Simulation summary

Ni$_{7}$Ti (#187) / DFT (LDA) / calculated energy band gap: 0.00 eV
ZrTaHf6 (Amm2) / HSEsol / V/N: 21.6 A^3/atom
Ni$_{6}$VNb (#187) / DFT (LDA) / DOS near E$_{F}$ (about ±0.2 eV): 0.755 states/eV per atom
RuCoPbO6 (P312) / DFT (PBEsol) / net spin moment: 0.11 μ_B/atom
CoIrZr$_{2}$ (#166) / hybrid DFT (HSE06) / V/N: 17.4 A^3/atom
ScTe (scandium monotelluride) (#194), under biaxial strain of +0.75% in the (10$\bar{1}$0) plane / optB88-vdW / DOS near E$_{F}$ (about ±0.2 eV): 0.641 states/eV per atom / elastic strain energy: 1.072 meV atom⁻¹ / mean in-plane stress σ$_{∥}$ (positive = tensile): 0.770 GPa
Nb$_{2}$Te$_{9}$ (#15) / r2SCAN+D3(BJ) / calculated smallest valence-to-conduction band gap at the same k-point: 0.522 eV
Sc2TiZnN (P4/mmm), -1.5% uniaxial strain along [001] / vdW-DF-C09 / DOS near E$_{F}$ (about ±0.2 eV): 0.536 states/eV per atom
Sb$_{2}$InSn (#123), under biaxial strain of -2% in the (001) plane / r2SCAN+D3(BJ) (remark: doubtful) / elastic strain energy: 11.64 meV atom⁻¹
Al$_{4}$Ga$_{3}$P$_{6}$As (#160), (0001)-plane biaxial strain: +3.6%, cell clamped out of plane / DFT (r2SCAN) / elastic strain energy: 33.72 meV atom⁻¹ / mean in-plane stress σ$_{∥}$ (positive = tensile): 6.755 GPa
CsScMnBr6 (P312) / PET-OMat-S (machine-learned potential) / V/N: 38.8 A^3/atom
TaMoS$_{2}$Se$_{2}$ (#187), under biaxial strain of +0.8% in the (0001) plane / rev-vdW-DF2 / DOS near E$_{F}$ (about ±0.2 eV): 0.499 states/eV per atom / elastic strain energy: 1.691 meV atom⁻¹ / mean in-plane stress σ$_{∥}$ (positive = tensile): 1.798 GPa
Na3TaF8 (C2/c), +2% biaxial strain in the (100) plane / DFT (r2SCAN) / calculated smallest valence-to-conduction band gap at the same k-point: 5.580 eV
Ga$_{2}$Pd$_{4}$Mg$_{3}$ (#164), under biaxial strain of -1.2% in the (0001) plane / DFT (r2SCAN) / V/N: 15.2 A^3/atom
Al$_{2}$Ga$_{2}$Lu (#139), under biaxial strain of +1% in the (001) plane / DFT (r2SCAN) / DOS near E$_{F}$ (about ±0.2 eV): 0.407 states/eV per atom / mean in-plane stress σ$_{∥}$ (positive = tensile): 1.306 GPa
Al$_{6}$AgCo (#148) / DFT (PBEsol) / V/N: 18.3 A^3/atom
Y$_{2}$N$_{3}$ (#164) / DFT (LDA) (remark: without LO-TO splitting) / top zone-centre optical mode: 455 cm⁻¹
Ag13In3 (Amm2) / DFT (r2SCAN) / ΔE$_{f}$: -0.03 eV per atom
Y6In3O2 (I4/mmm), +0.8% biaxial strain in the (001) plane / hybrid DFT (HSE06) / DOS near E$_{F}$ (about ±0.4 eV): 0.379 states/eV per atom / elastic strain energy: 0.591 meV atom⁻¹ / mean in-plane stress σ$_{∥}$ (positive = tensile): 0.788 GPa
U2Zr (P6/mmm) / DFT (PBEsol) / V/N: 19.7 A^3/atom
Co2AlSn2 (P-3m1), +1% biaxial strain in the (10-10) plane / DFT (r2SCAN) / unit cell dimension c: 5.280 angstrom / calculated density: 7.930 g cm⁻³ / mean nearest-neighbor separation: 2.532 angstrom / shortest Sn–neighbor distance in the first coordination shell: 2.557 angstrom / first-shell Sn bond distance (max.): 3.010 angstrom / ε$_{⊥}$ (normal to the (10$\bar{1}$0) plane): -0.773 %
ZnTi2O4 (Fd-3m), +2% biaxial strain in the (111) plane / SOGGA / DOS near E$_{F}$ (about ±0.4 eV): 0.575 states/eV per atom
montroydite (mercury oxide) / HSE06+D3 / V/N: 17.2 A^3/atom [expt.: volume 16.07 Å³/atom (diffraction)]
CuTiHf (#129), under biaxial strain of +0.75% in the (110) plane / DFT (r2SCAN) / V/N: 16.9 A^3/atom